| Formula | Space group | Case | experiment | Functional | Remark | Result |
|---|---|---|---|---|---|---|
| BaClF5 | I4/mcm, tetragonal | - | - | DFT (r2SCAN) | - | bulk modulus 41 GPa |
| MgSi2Se5 | C2/m | - | - | r²SCAN+rVV10 | - | calculated least direct gap 1.30 eV |
| HoNiPb | F-43m, cubic | - | - | DFT (r2SCAN) | - | energy of formation -0.49 eV/atom |
| Sc4In2O9 | P-3c1, trigonal | (01-12) surface | - | DFT (r2SCAN) | - | ionization energy 5.81 eV |
| Sr4Mn2NCl9 | I-42m | - | - | r²SCAN+U+rVV10 | - | bulk modulus 43 GPa |
| Sr2P | R-3m, rhombohedral | - | - | DFT (r2SCAN) | the magnetic order is undecided | net moment 0.26 μB/atom |
| Mo2FeB2 | P-6m2, hexagonal | - | Mo2FeB2 (P4/mbm): volume = 10.60 Å³/atom (diffraction) | DFT (r2SCAN) | - | volume 11.3 Å³/atom |
| GeSeS | Pmmn, orthorhombic | - | GeSeS (α): density = 4 g/cm³ | r²SCAN+rVV10 | - | density 4.26 g/cm³; energy above competing phases 41 meV/atom; cohesive energy 3.59 eV/atom |
| GaHfSbO6 | P21/c | - | - | r²SCAN+rVV10 | - | volume 11.0 Å³/atom |
| Cu5RuO4 | Pmmm | - | - | DFT (r2SCAN) | - | volume 16.0 Å³/atom |
| ZrTaVO7 | P2_1/m, monoclinic | - | - | r²SCAN+rVV10 | - | volume 14.7 Å³/atom |
| Cu2ZnO4 | I4_1/a, tetragonal | - | - | DFT (r2SCAN) | - | shear modulus 56 GPa; Young's modulus 150 GPa |